Q: What does BEEF-vdW give for weissbergite (thallium antimony disulfide) (P-1)?
A: The calculated band gap is 1.60 eV.
Experimentally, TlSbS2 (P-1) has a band gap of 1.56 eV (300 K, indirect, reflectivity).

Task: estimate the PBE0 result for rock-salt calcium monotelluride (Fm-3m).
Answer: calculated band gap 2.99 eV
In experiments on it, the optical gap is 4.1 eV.

Q: What does HSE06+D3 give for monoclinic potassium wolframate (K2WO4) (C2/m)?
A: The calculated band gap is 6.30 eV.

Q: What does HSE06+D3 give for livingstonite (HgSb4S8)?
A: The calculated band gap is 1.67 eV.
When it is measured, the band gap is 1.68 eV.

Q: What does revPBE+D3 give for triclinic Rb2In2(Te4O10)(TeO3)2 (P-1)?
A: The calculated band gap is 3.04 eV.

Task: estimate the DD-r²SCANH with spin-orbit coupling result for orthorhombic TlHgCl3 (Pnma) (lattice parameters and atomic positions from r2SCAN+rVV10).
Answer: calculated band gap 4.27 eV
Measurements on it find a band gap of 2.74 eV (single crystal, 292 K, optical absorption edge).

Q: What does r²SCANh give for cubic disodium telluride (Na2Te) (Fm-3m)?
A: The calculated band gap is 3.13 eV.

Task: estimate the HSEsol result for zircon-type yttrium vanadate.
Answer: calculated band gap 4.58 eV
When it is measured, the optical gap is 4.0 eV (absorption edge, approximate).

Task: estimate the revPBE+D3 result for Eu2W3O12 (C2/c) (remark: D3 may have made this false).
Answer: calculated band gap 0.00 eV

Q: What does r²SCAN give for sodalite-type Ca4Al6WO16 (I-43m)?
A: The calculated band gap is 4.50 eV.

Task: estimate the G0W0@HSE06 result for orthorhombic silver(I) chromate (r2SCAN-optimized structure).
Answer: calculated band gap 2.65 eV
As measured, it has a band gap of 1.69 eV (orthorhombic, powder, 300 K, UV-vis diffuse reflectance).

Q: What does HSE06, corrected for spin-orbit coupling give for Heusler Ru2TiSn (Fm-3m)?
A: The calculated band gap is 0.65 eV.

Q: What does r²SCAN0 give for spinel cobalt(II) chromite?
A: The calculated band gap is 5.32 eV.
As measured, it has a band gap of 2.5 eV (single crystal, 10 K, optical conductivity onset from reflectivity).

Task: estimate the HSE06 result for Fe4O5 (Cmcm).
Answer: calculated band gap 0.00 eV

Q: What does LAK give for IrSb3 (Im-3) (on the r2SCAN structure)?
A: The calculated band gap is 0.47 eV.

Task: estimate the vdW-DF3-opt2 result for Ru2Ge3 (P-4c2).
Answer: calculated band gap 0.38 eV
In the lab, Ru2Ge3 (P-4c2) shows a band gap of 0.34 eV (high-temperature, thermal gap).

Task: estimate the HSE06+D3 result for fersmite (calcium metaniobate).
Answer: calculated band gap 5.41 eV

Q: What does vdW-DF-cx give for rhombohedral hexaboron monoxide (B6O) (R-3m)?
A: The calculated band gap is 1.90 eV.

Q: What does PBE0 give for UO (Fm-3m)?
A: The calculated band gap is 0.00 eV.

Task: estimate the HSE06 with spin-orbit coupling result for monoclinic KBaB5O9 (P21/c) (r2SCAN-optimized structure).
Answer: calculated band gap 6.80 eV

Task: estimate the B3LYP result for B1 holmium mononitride (remark: 4f levels left out).
Answer: calculated band gap 1.42 eV
As measured, HoN (Fm-3m) has a smallest direct gap of 1.48 eV (film, optical spectroscopy).

Task: estimate the G0W0@HSE06 result for CsCl-type caesium auride (r2SCAN-optimized structure).
Answer: calculated band gap 2.35 eV
Experimentally, CsAu (Pm-3m) has an optical gap of 2.6 eV (CsCl type, 298 K).

Task: estimate the DD-r²SCANH with spin-orbit coupling result for orthorhombic NaIn(TeO3)2 (Pbca) (r2SCAN-optimized structure).
Answer: calculated band gap 5.35 eV

Task: estimate the QSGW with the vertex result for 2H-tungsten(IV) selenide (lattice parameters and atomic positions from r2SCAN+rVV10).
Answer: calculated band gap 1.52 eV
Experiment gives it a band gap of 1.25 eV (an indirect gap, at an unstated temperature).

Task: estimate the HSEsol result for 1T-vanadium dichloride.
Answer: calculated band gap 4.14 eV

Q: What does mTASK give for orthorhombic CsGeB3O7 (Pna21) (r2SCAN-optimized structure)?
A: The calculated band gap is 7.45 eV.
When it is measured, the band gap is 5.76 eV.

Q: What does SCAN give for copper(II) aluminate spinel?
A: The calculated band gap is 0.50 eV.

Q: What does AM05 give for alpha-manganese(II) molybdate?
A: The calculated band gap is 1.11 eV.

Q: What does RPBE give for delafossite copper indium oxide (R-3m)?
A: The calculated band gap is 0.17 eV.

Task: estimate the LAK result for cubic double perovskite barium magnesium tungstate.
Answer: calculated band gap 3.46 eV

Q: What does vdW-DF2 give for cubic perovskite potassium trifluorozincate?
A: The calculated band gap is 3.63 eV.

Task: estimate the r²SCAN with its own U and V result for bowieite (rhodium sesquisulfide) (r2SCAN-optimized structure).
Answer: calculated band gap 1.07 eV
In experiments on it, the band gap is 0.8 eV (orthorhombic, thermal gap).